- Ca2Zn(PO4)2·2H2O (P-1): the RPA on the volume (on r²SCAN's orbitals) volume by the RPA 9.77 Å³ per atom
- Al5O7(OH) (P63mc): the RPA on the volume (on r²SCAN's orbitals) volume by the RPA 8.53 Å³ per atom
- lanthanum gold oxide (LaAuO2) (P63/mmc): the RPA on the volume (on r²SCAN's orbitals) volume by the RPA 19.36 Å³ per atom
- CsLi2(OH)3 (Cmcm): the RPA on the volume (on r²SCAN's orbitals) volume by the RPA 11.67 Å³ per atom
- KCaSiO3(OH) (P21): the RPA on the volume (on r²SCAN's orbitals) volume by the RPA 12.68 Å³ per atom
- sodium niobium oxide (NaNbO2) (P63/mmc): the RPA on the volume (on PBEsol's orbitals) volume by the RPA 10.88 Å³ per atom [experimental value: volume 11.01 Å³/atom (diffraction)]
- HfCuGeAs (P4/nmm): the RPA on the volume (on r²SCAN's orbitals) volume by the RPA 16.28 Å³ per atom
- O3-NaTiO2 (R-3m): the RPA on the volume (on r²SCAN's orbitals) volume by the RPA 10.68 Å³ per atom